DFT results

Within DFT (PBEsol), the (111) surface of Mg2OsH6 (Fm-3m) (11.5 Å film) is found to have an ionization potential of 5.18 eV.
Within DFT (PBEsol), a neutral carbon vacancy defect (site 3 of 3) in Hf8C5 (R-3m, rhombohedral) (26-atom cell) is found to have a mean radial shift ⟨Δr⟩ of the defect's first neighbours (negative if inward) of 0.052 Å and a largest atomic shift in the host crystal of 0.056 Å.
AlNiMnSi (F-43m, cubic) was studied in DFT (PBE), where its average DOS within approximately ±0.2 eV of the Fermi level equals 0.548 states/eV per atom, its ⟨v_F⟩ equals 2.606 10⁵ m/s, its spin polarization near E_F equals 39.46 %, its G_H equals 87.24 GPa, its isotropic Young's modulus in the Voigt–Reuss–Hill (VRH) scheme equals 226.9 GPa and its stiffness matrix element C11 equals 267.1 GPa.
ordered Sn0.25Si0.625Ge0.125 (P3m1, trigonal) was studied in r2SCAN meta-GGA, where its ΔE_f equals 0.14 eV per atom.
Within r2SCAN+D3(BJ)-ATM, selenium-site arsenic in AlAgSSe (R3m, rhombohedral) (under +3% of biaxial strain in the (0001) plane (on the ordered crystal's own axes), 1 in 7) is found to have an energy of substitution of 0.88 eV.
Within DFT (PBE), a neutral rhenium vacancy defect in ReIrLi2O6 (R-3, rhombohedral) (40-atom cell, from the pure elements) (remark: doubtful) is found to have an energy of formation of 6.89 eV.
ordered PbS0.125Se0.375Te0.5 (C2/m, monoclinic) was studied in DFT (PBEsol), where its G_H equals 28.48 GPa, its isotropic Young's modulus in the Voigt–Reuss–Hill (VRH) scheme equals 71.71 GPa and its ν (Hill average) equals 0.259.
Ta3W3B2P2 (Amm2, orthorhombic) was studied in PET-OMAD-S (machine-learned potential), where its atomic volume equals 13.1 Å³ per atom.
Within PET-OMat-S (machine-learned potential), Nb2TaN3 (P-6m2, hexagonal) is found to have a ΔE_f of -1.17 eV per atom.
The (110) face of SnAuLu (F-43m, cubic) (9.3 Å film) was studied in DFT (PBE) (remark: doubtful), where its electron work function equals 3.63 eV.
Au was studied in EAM (force field), where its ν (Hill average) equals 0.422, its longitudinal sound velocity v_l (polycrystalline) equals 3.253 km s⁻¹, its aggregate shear-wave velocity V_S equals 1.196 km s⁻¹ and its Debye temperature from elastic constants equals 157.2 K. Experimentally, Au (Fm-3m) has a Poisson's ratio of 0.44 (293 K), a longitudinal speed of sound of 3240 m/s (293 K, hard-drawn), a transverse speed of sound of 1200 m/s, or 1.2 km/s (293 K, hard-drawn) and a Debye temperature of 165 K (compiled low-temperature limit).
The (11-20) face of ordered ZnS0.5Se0.5 (P3m1, trigonal) (9.9 Å film) was studied in PET-OMAD-S (machine-learned potential), where its E_surf equals 0.38 J/m^2.
Within PBE+D4, cadmium-site copper (3-fold site) in Cd2AsBr (R3m, rhombohedral) (1 in 14) is found to have a calculated E_LUMO − E_HOMO of 0.000 eV.
Within revPBE, AlGa5N3P3 (P3m1, trigonal) is found to have a calculated E_LUMO − E_HOMO of 0.000 eV.
Within rSCAN, a (11-20) thin film of In2SbBi (about 7 Å thick ({110} on the underlying cubic axes)) is found to have a conduction band minimum below the vacuum level of 4.24 eV.
Within DFT (PBEsol), NiPt2Fe (Pmmm, orthorhombic) is found to have a net magnetic moment μ of 1.03 μ_B/atom.